Calculated properties

OFR2 run on L12 TiPd3, uniaxially strained by -3% along [111] (remark: doubtful: the average over energy may be far from the value at the Fermi level itself, and can even change the other way) finished: DOS near EF (about ±0.2 eV) = 0.480 states/eV per atom, average band velocity magnitude at EF = 2.308 10⁵ m/s
GGA-PBEsol run on Ge4Sn2S4TeSe [Cm], -1.5% biaxial strain in the (001) plane, other dimensions held finished: min. optical phonon freq. at Γ (imag. as negative) = 44.03 1/cm
r²SCAN run on Ta2Sn [P63/mmc], on the lattice of Ta2Al finished: DOS near EF (about ±0.2 eV) = 0.697 states/eV per atom
r²SCAN run on CaSn2Se3 [P-3m1] finished: cell volume per atom = 27.4 Å3/atom
MACE-MPA-0 (machine-learned potential) run on MoCd4 [Im-3m, No. 229] finished: compression modulus = 50 GPa
GGA-PBEsol run on Ca4Si2Se7S [Pm, No. 6], biaxial ε∥ = -0.8%, (100) plane finished: min. optical phonon freq. at Γ (imag. as negative) = 46.42 1/cm, relative permittivity εr (electronic contribution, averaged over directions) = 6.358, zero-frequency electronic refractive index (directional average) = 2.522
GGA-PBEsol run on ordered Mg0.5Zn0.5Se [P3m1, No. 156] finished: min. optical phonon freq. at Γ (imag. as negative) = 49.43 1/cm, relative permittivity εr (electronic contribution, averaged over directions) = 5.971, lattice thermal conductivity (κxx + κyy + κzz)/3 at room temperature = 10.78 W m-1 K-1, lattice contribution to the thermal conductivity normal to the c axis at room temperature = 11.35 W m-1 K-1, phonon thermal conductivity along the c-axis at room temperature = 9.634 W m-1 K-1, mean κ_lat of the monoisotopic crystal at room temperature = 11.35 W m-1 K-1
r²SCAN run on Fe2B (iron hemiboride) [C2/m, No. 12] finished: cell volume per atom = 9.3 Å3/atom [experiment: Fe2B (I4/mcm): volume 9.24 Å³/atom (diffraction)]